Simulation summary

We ran PBE on Mn6SnGe (space group P4/mmm) (+1% uniaxial strain along [100]) (remark: not the ground state) and found that its density of states within about 0.2 eV of the Fermi level is 1.039 states/eV per atom, its spin polarisation near the Fermi level is -3.17 %, its largest spin moment on one atom is 2.206 μB, its energy relative to the unstrained cell is 0.464 meV/atom and its uniaxial stress, positive in tension is 1.489 GPa.

Experimentally, PbSe (Fm-3m) has a volume of 28.71 Å³/atom (diffraction). We ran SevenNet-0 (machine-learned potential) on PbSe (lead selenide) (space group P6_3/mmc, #194) and found that its volume is 37.3 Å³/atom.

Measurements on PdSi (Pnma) find a volume of 14.65 Å³/atom (diffraction). When PdSi (palladium monosilicide) (space group Pmmn, #59) is calculated with MACE-MPA-0 (machine-learned potential), the volume is 14.3 Å³/atom.

We ran PET-MAD-S 1.6 (machine-learned potential) on In3Ga2AlN6 (space group Cm, #8) and found that its elastic Debye temperature is 501.4 K.